Calculated properties

When a nanosheet of CoSI in C2/m (1 layer thick) is calculated with GW (G0W0@PBEsol), the calculated smallest direct gap is 1.429 eV.

When Sr2SeBr2 in R-3m is calculated with vdW-DF-C09, the calculated smallest direct gap is 3.932 eV.

When the (10-10) MgCd2S3 surface in P-3m1 (slab thickness = 13.1 Å) is calculated with r2SCAN, the calculated smallest direct gap is 1.380 eV.

When the (0 1 0) BaSr5O6 surface in C2/m (slab thickness = 11.0 Å) is calculated with HSE06, the calculated smallest direct gap is 2.776 eV.

When the (100) surface of CsRb2MgBr5 in Immm (5.2 Å film) is calculated with EV93, the calculated smallest direct gap is 3.432 eV.

We ran HSE06 on Sn3Ge2Si in I-4m2 and found that its calculated smallest direct gap is 0.323 eV and its hole mass (harmonic mean over directions) is 0.046 m_e.

We ran PBEsol on a thin film exposing the (100) face of SrZnAsF (≈8 Å thick, As → P substitution at the outermost As sites) and found that its calculated smallest direct gap is 1.160 eV.

In experiments on bulk MoTe2 (P63/mmc), the smallest direct gap is 1.03 eV (room-temperature photoluminescence). We ran HSE06 on a nanosheet of MoTe2 in P63mc (3-layer slab) and found that its calculated smallest direct gap is 1.449 eV.